DFT results

## Al3PtZr3Si2 [P-62m, hexagonal]
PET-OMat-S (machine-learned potential) results
G_H: 51.05 GPa
VRH Young's modulus: 136.1 GPa
C11: 184.6 GPa
C12: 123.4 GPa
C13: 99.84 GPa
C33: 207.8 GPa

## Ga4InP2As3 [R3m, rhombohedral]
DFT (PBEsol) results
electron effective mass: 0.04 mₑ

## CaGeO3 [Cmcm, orthorhombic]
DFT (r2SCAN) results
remark: without LO-TO splitting
maximum zone-center phonon frequency (no LO-TO splitting): 734 1/cm

## CoRhTa2 [P4/mmm, tetragonal]
hybrid DFT (HSE06) results
near-Fermi-level density of states (DOS, window half-width ≈ 0.2 eV): 0.707 states/eV per atom
G_H: 69.17 GPa
VRH Young's modulus: 190.1 GPa
C11: 348.7 GPa
C12: 211.7 GPa
C13: 184.2 GPa

## Al5P4Sb [R3m, rhombohedral], with the lattice vectors of Al5As4Sb
TASK results
computed direct band gap: 1.796 eV

## I3BrCl4 [Pm, monoclinic]
MVS results
harmonic mean of the directional hole effective masses: 1.685 mₑ

## CdBaPH [P63mc, hexagonal], with the lattice vectors of BaCaPH
HISS results
computed band gap: 1.7 eV

## Al3GaN3As [Cm, monoclinic]
hybrid DFT (HSE06) results
near-Fermi-level density of states (DOS, window half-width ≈ 0.2 eV): 0.041 states/eV per atom

## CdCN2 [R-3m], +0.75% uniaxial strain along [11-20]
optB86b-vdW results
V/N: 13 Å3/atom
experimental value: unstrained CdCN2 (R-3m): volume = 13.10 Å³/atom (diffraction)

## MoLiRb2F6 [Fm-3m, cubic], with the lattice vectors of K2LiMoF6
r2SCAN+D3(BJ) results
maximum local spin moment: 1.942 μ_B

## Ga4ScN5 [I4/m, tetragonal]
DFT (r2SCAN) results
a: 6.711 Å
lattice parameter c: 4.369 Å
D_calc: 6.648 g/cc
nearest-neighbor distance averaged over all atoms: 2.056 Å

## In3Ga2B2Bi7 [R3m, rhombohedral]
DFT (r2SCAN) results
formation energy: 0.3 eV per atom

## Ti2Cr [Cmcm], +1.2% uniaxial strain along [010]
PET-MAD-S 1.6 (machine-learned potential) results
min. optical phonon freq. at Γ (imag. as negative): 126.9 1/cm

## Pt2Ta [Cmcm, orthorhombic], under uniaxial strain of -1.5% in the [100] direction
hybrid DFT (HSE06) results
V/N: 16 Å3/atom
experimental value: unstrained Pt2Ta (Cmcm): volume = 15.90 Å³/atom (diffraction)

## L12 AlNi3, biaxially strained by +3.6% in the (110) plane
DFT (r2SCAN) results
net magnetization: 0.2 μ_B/atom
experimental value: unstrained AlNi3 (L12, Pm-3m): saturation moment per atom = 0.0575 μB

## K2TeBr4 [I4/mmm], on the lattice of K2TeI4
DFT (r2SCAN) results
remark: without LO-TO splitting
maximum zone-center phonon frequency (no LO-TO splitting): 150 1/cm

## Zn2SSe [I-42d, tetragonal], biaxially strained by +0.5% in the (110) plane
DFT (r2SCAN) results
strain energy: 0.447 meV atom⁻¹
direction-averaged in-plane stress σ_ip (positive for tension): 0.675 GPa

## MgRh2In [Fm-3m]
PET-OMAD-S (machine-learned potential) results
compression modulus: 145 GPa

## Sn2AuAg2 [P3m1, trigonal], at 3 GPa
DFT (LDA) results
remark: doubtful: the cells may differ in a second way, such as a distortion that only some of them made, so their differences needn't come from the stated change
near-Fermi-level density of states (DOS, window half-width ≈ 0.2 eV): 0.366 states/eV per atom

## BiScSe [I4/mmm, tetragonal]
DFT (r2SCAN) results
formation energy: -1.0 eV per atom

## AlBrI2 [P-1, triclinic]
r2SCAN+D3(BJ) results
min. optical phonon freq. at Γ (imag. as negative): 22.17 1/cm

## LaRu2Zn3 [P6/mmm]
DFT (r2SCAN) results
D_calc: 8.685 g/cc
nearest-neighbor distance averaged over all atoms: 2.690 Å
a: 5.276 Å
lattice parameter c: 4.261 Å
avg. NN distance at the Ru site (6 neighbors): 2.619 Å

## C15 TiCo2 [Fd-3m], +3.6% shear strain between [001] and [110]
DFT (PBEsol) results
computed band gap: 0.0 eV

## Ta3NaK2O9 [P-3m1, trigonal]
DFT (r2SCAN) results
remark: doubtful
harmonic mean of the directional hole effective masses: 1.517 mₑ